* pyrite FeS$_{2}$: PBE0 lattice constant a 5.424 Å; vs measured: a = 5.42 Å (C2 (pyrite type), diffraction)
* inverse spinel NiFe2O4 (space group Imma): PBE+D3 (remark: D3 may have made this false) lattice constant a 5.853 Å, lattice constant b 5.900 Å, lattice constant c 8.240 Å
* CdMoTeO6 (space group P-421m): vdW-DF3-opt2 lattice constant a 5.287 Å, lattice constant c 9.017 Å; vs measured: a = 5.284 Å (tetragonal)
* Ge$_{3}$Lu$_{5}$ (space group No. 193): AM05 lattice constant a 8.201 Å, lattice constant c 6.120 Å; vs measured: a = 8.24, c = 6.17 Å (hexagonal)
* hexagonal Ni$_{2}$P: optB88-vdW lattice constant a 5.891 Å, lattice constant c 3.383 Å; vs measured: a = 5.864 Å (Ni2P type, 298 K, powder XRD)
* tetragonal Na$_{3}$S$_{4}$Sb (space group No. 114): r2SCAN+D3 lattice constant a 7.046 Å, lattice constant c 7.233 Å; vs measured: a = 7.16, c = 7.291 Å (tetragonal, powder, structural analysis from earlier work)
* LaAl (space group Cmcm): HSE lattice constant a 9.457 Å, lattice constant b 7.792 Å, lattice constant c 5.776 Å
* alpha-IO$_{7}$Sb$_{5}$: HSE lattice constant a 6.947 Å, lattice constant b 13.257 Å, lattice constant c 13.746 Å, cell angle β 121.49 degrees
* TeTl$_{2}$ (space group No. 15): GGA-PBEsol lattice constant a 15.632 Å, lattice constant b 8.885 Å, lattice constant c 30.926 Å, cell angle β 100.25 degrees
* In$_{4}$Se$_{3}$ (space group No. 58): HSEsol lattice constant a 12.284 Å, lattice constant b 15.239 Å, lattice constant c 4.075 Å; vs measured: a = 15.287, b = 12.306, c = 4.08 Å (powder X-ray diffraction, on the paper's own axes)
* Ti5Si3 (space group P63/mcm): r2SCAN+D4 lattice constant a 7.430 Å, lattice constant c 5.095 Å; vs measured: a = 7.444, c = 5.143 Å (hexagonal)
* wurtzite SZn (space group No. 186): r2SCAN+D3 lattice constant a 3.786 Å, lattice constant c 6.214 Å; vs measured: a = 3.811, c = 6.234 Å (wurtzite, from (10-10) surface unit mesh, LEED intensity analysis)
* L12 CrPt3 (space group Pm-3m): optB86b-vdW lattice constant a 3.891 Å; vs measured: a = 3.873 Å (diffraction)
* orthorhombic CuFe$_{2}$S$_{3}$: vdW-DF2 lattice constant a 6.408 Å, lattice constant b 11.328 Å, lattice constant c 6.569 Å; vs measured: a = 6.459, b = 11.104, c = 6.22 Å (orthorhombic cubanite, single crystal, 300 K, Pcmn setting, single-crystal X-ray diffraction, on the paper's own axes)
* Cu2ZnGeSe4 (space group I-4): PBE+D3 lattice constant a 5.584 Å, lattice constant c 11.099 Å; vs measured: a = 5.609, c = 11.043 Å (295 K, neutron powder Rietveld refinement)
* tongbaite (C$_{2}$Cr$_{3}$): r2SCAN+D3 lattice constant a 5.513 Å, lattice constant b 2.786 Å, lattice constant c 11.445 Å; vs measured: a = 5.54, b = 2.833, c = 11.494 Å (diffraction, on the paper's own axes)
* Ba$_{2}$InTe$_{5}$Y (space group No. 36): revPBE lattice constant a 4.615 Å, lattice constant b 20.913 Å, lattice constant c 14.479 Å; vs measured: a = 4.514, b = 20.087, c = 14.093 Å (153 K, diffraction, on the paper's own axes)
* Hg$_{2}$Pt (space group No. 123): r2SCAN0 lattice constant a 4.724 Å, lattice constant c 2.948 Å; vs measured: a = 4.68, c = 2.91 Å
* matlockite-type SrClF (space group P4/nmm): PBE0 lattice constant a 4.136 Å, lattice constant c 7.001 Å; vs measured: a = 4.126, c = 6.958 Å
* AsCV$_{2}$ MAX phase: LDA lattice constant a 3.049 Å, lattice constant c 11.188 Å; vs measured: a = 3.11, c = 11.3 Å (MAX phase)
* half-Heusler HfNiSn (space group No. 216): r²SCAN lattice constant a 6.076 Å; vs measured: a = 6.091 Å (powder XRD)
* CsCl-type AlFe: vdW-DF3-opt2 lattice constant a 2.856 Å; vs measured: a = 2.903 Å (CsCl type)
* spinel Co$_{2}$O$_{4}$Zn: r2SCAN+D4 lattice constant a 8.043 Å; vs measured: a = 8.047 Å (spinel)
* Ba3Er2P4S16 (space group Pbcn): GGA-PBE lattice constant a 19.385 Å, lattice constant b 10.406 Å, lattice constant c 12.734 Å; vs measured: a = 19.078, b = 10.241, c = 12.568 Å (293 K, diffraction, on the paper's own axes)
* Mg7Si4O14(OH)2 (space group C2): revPBE+D3 lattice constant a 10.221 Å, lattice constant b 11.622 Å, lattice constant c 5.678 Å, cell angle β 126.55 degrees
* rock salt CrN: r2SCAN0 lattice constant a 4.146 Å; vs measured: a = 4.14 Å (X-ray diffraction)
* CuMg$_{2}$ (space group No. 70): rVV10 lattice constant a 5.268 Å, lattice constant b 9.037 Å, lattice constant c 18.338 Å; vs measured: a = 5.284, b = 9.07, c = 18.25 Å (diffraction, on the paper's own axes)
* nickelphosphide (Ni$_{3}$P): optB88-vdW lattice constant a 8.984 Å, lattice constant c 4.378 Å; vs measured: a = 8.952, c = 4.388 Å
* Ba2SmInSe5 (space group Cmc21): revTPSS lattice constant a 4.317 Å, lattice constant b 18.970 Å, lattice constant c 13.314 Å; vs measured: a = 4.287, b = 18.805, c = 13.25 Å (153 K, diffraction, on the paper's own axes)
* Be (space group No. 194): LAK lattice constant a 2.266 Å, lattice constant c 3.565 Å; vs measured: a = 2.286, c = 3.587 Å (hcp, single crystal, 293 K, 99.0% Be, X-ray diffraction)
* alpha-Sn (space group Fd-3m): rVV10 lattice constant a 6.686 Å; vs measured: a = 6.49 Å (grey, 293 K)
* chalcopyrite CuGaTe2 (space group I-42d): LAK lattice constant a 6.157 Å, lattice constant c 12.260 Å; vs measured: a = 6 Å (chalcopyrite, 300 K)